Benchmark for Ba3Sn2O7 (I4/mmm)

Lattice constant a
- calculated, r2SCAN: 4.148 Å
- calculated, PBEsol: 4.143 Å
- calculated, PBE: 4.198 Å
- expt.: 4.129 Å (powder)

Lattice constant c
- calculated, PBE: 21.67 Å
- calculated, r2SCAN: 21.56 Å
- calculated, PBEsol: 21.39 Å
- expt.: 21.46 Å (powder)